Calculated properties

We ran revPBE on Cu2 O5 S2 Sc2 Sr3 in I4/mmm, #139 and found that its volume is 16.1 A^3/atom. Measurements on Cu2 O5 S2 Sc2 Sr3 (I4/mmm) find a volume of 15.42 Å³/atom (diffraction). When Tl4Ta2S11 (thallium tantalum sulfide) in P-1, #2 is calculated with HSE06, the volume is 28.2 A^3/atom. Measurements on Tl4Ta2S11 (P-1) find a volume of 25.74 Å³/atom (diffraction). We ran revPBE on chalcostibite CuSbS2 in Pnma, #62 and found that its volume is 22.1 A^3/atom. As measured, it has a volume of 20.69 Å³/atom (diffraction). When inverse spinel MgIn2S4 in Imma, #74 is calculated with LDA, the volume is 21.3 A^3/atom. As measured, MgIn2S4 (Fd-3m) has a volume of 21.80 Å³/atom (diffraction). We ran RPBE on the Gd-Pt compound GdPt in Pnma, #62 and found that its volume is 23.6 A^3/atom. Measurements on GdPt (Pnma) find a volume of 22.25 Å³/atom (diffraction). We ran AM05 on Rh2VSn in I4/mmm and found that its volume is 14.7 A^3/atom. In the lab, Rh2VSn (I4/mmm) shows a volume of 15.04 Å³/atom (diffraction). We ran BLYP on Fe2P in P-62m and found that its volume is 11.7 A^3/atom. In experiments on it, the volume is 11.46 Å³/atom (295 K, diffraction). When Cu1 La3 O2 S3 in Pnma, #62 is calculated with r2SCAN+D4, the volume is 19.1 A^3/atom. In the lab, Cu1 La3 O2 S3 (Pnma) shows a volume of 19.20 Å³/atom (diffraction). When FeB-type YNi is calculated with PBE+D3, the volume is 19.5 A^3/atom. Experimentally, it has a volume of 20.34 Å³/atom (diffraction). When alpha-BiTaO4 is calculated with revPBE+D3, the volume is 13.9 A^3/atom. When it is measured, the volume is 13.72 Å³/atom (diffraction). When TiOBr in Pmmn is calculated with PBE (remark: it relaxed far from the starting structure), the volume is 20.9 A^3/atom. In the lab, it shows a volume of 18.77 Å³/atom (diffraction). When C14 ScFe2 in P63/mmc, #194 is calculated with optB88-vdW, the volume is 13.7 A^3/atom. In the lab, ScFe2 (Fd-3m) shows a volume of 14.53 Å³/atom (diffraction). We ran revPBE on tetragonal EuVO4 in I41/amd, #141 and found that its volume is 14.8 A^3/atom. When TiMn2 Laves phase is calculated with r2SCAN+D3, the volume is 13.8 A^3/atom. Experiment gives it a volume of 13.38 Å³/atom (diffraction). We ran PBEsol on SnNb2O6 in C2/c and found that its volume is 12.9 A^3/atom. In the lab, it shows a volume of 12.87 Å³/atom (diffraction). We ran HSE06+D3 on chalcopyrite AgAlS2 in I-42d and found that its volume is 20.5 A^3/atom. In experiments on AgAlS2 (I-42d), the volume is 20.80 Å³/atom (diffraction).